Simulation summary

Task: estimate the PBE result for Ru4Pb3Si (R3, no. 146).
Answer: V/N 18.1 A^3/atom

Task: estimate the vdW-DF result for cubic CaTiO3 (Pm-3m, no. 221).
Answer: V/N 12.0 A^3/atom
In the lab, CaTiO3 (Pnma) shows a volume of 11.17 Å³/atom (diffraction).

Task: estimate the SevenNet-0 (machine-learned potential) result for C15 TaV2 (Fd-3m, no. 227) (-4.5% biaxial strain in the (001) plane, other dimensions held).
Answer: strain energy per atom 95.92 meV atom⁻¹ and mean in-plane normal stress in the tension-positive convention -24.42 GPa

Q: What does GW (G0W0 from PBE) give for GaAlPSb (Pmm2) (remark: doubtful: the step to a band edge, which was taken from another method's bands, may not hold here)?
A: The computed direct band gap is 0.822 eV.